Computed values

Q: What does PET-MAD-S 1.6 (machine-learned potential) give for a (010)-oriented surface of hexagonal ordered Mg1.5Zn0.5In (P-62m, no. 189) (19.9 Å thick)?
A: The surface energy per unit area is 0.64 J m⁻².

Q: What does PBE give for the (110) surface of LiTiO2 (P4/mmm) (10.5 Å film)?
A: The average nearest-neighbor distance ⟨d_NN⟩ is 1.989 Å, the film thickness t from the outermost nuclear positions is 8.518 Å and the minimum atomic pair distance r_min is 1.981 Å.

Q: What does PBEsol+D3(BJ) give for a sheet of monoclinic Ga5 In1 Te6 (Cm, no. 8) (1L nanosheet)?
A: The E_vac − E_CBM is 3.62 eV.

Q: What does HSE06@PBE give for monoclinic S1 Te2 Zn3 (Cm, no. 8)?
A: The calculated smallest direct gap is 1.370 eV.

Q: What does MACE-MPA-0 (machine-learned potential) give for the neutral point defect Nb_C (next to 1 Nb and 5 Ta) in triclinic C3 Nb1 Ta5 (P1, no. 1) (36-site supercell, all Δμ = 0 relative to the elemental phases)?
A: The defect formation energy is 8.39 eV.

Task: estimate the PBE result for the (001) surface of Ti3Sn (Cmcm) (9.5 Å film).
Answer: surface energy per unit area 1.55 J m⁻²

Measurements on the (110) surface of Al1 Sb1 (F-43m) find an ionisation energy of 5.22 eV ((110) face).
Q: What does LAK give for a (110)-oriented surface of Al1 Sb1 (13.2 Å thick)?
A: The VBM depth below vacuum is 5.02 eV.

Q: What does optB86b-vdW give for trigonal ordered GaAs0.5Sb0.5 (P3m1, no. 156) (remark: doubtful: it includes the strain energy of another functional's geometry)?
A: The E_form is -0.17 eV atom⁻¹.

Task: estimate the r2SCAN result for orthorhombic Pt3 Si2 (Cmcm, no. 63) (remark: doubtful: it includes the strain energy of another functional's geometry).
Answer: E_form -0.67 eV atom⁻¹

Task: estimate the PBEsol result for the point defect Al_C (site 2 of 2) in monoclinic C3 Ge1 O8 (C2, no. 5) (sublattice concentration 1/6).
Answer: total magnetization of the cell 1 μ_B and maximum spin magnetic moment on a single atom 0.250 μ_B

Q: What does PET-MAD-S 1.6 (machine-learned potential) give for PdAu2Cu3Sn6 (R3)?
A: The θ_D from elastic constants is 200.0 K.

Task: estimate the PBEsol result for Pb substituting for Zr in Hf3ZrMo2N6 (R3) (1 in 4).
Answer: near-Fermi-level density of states (DOS, window half-width ≈ 0.4 eV) 0.383 states/eV per atom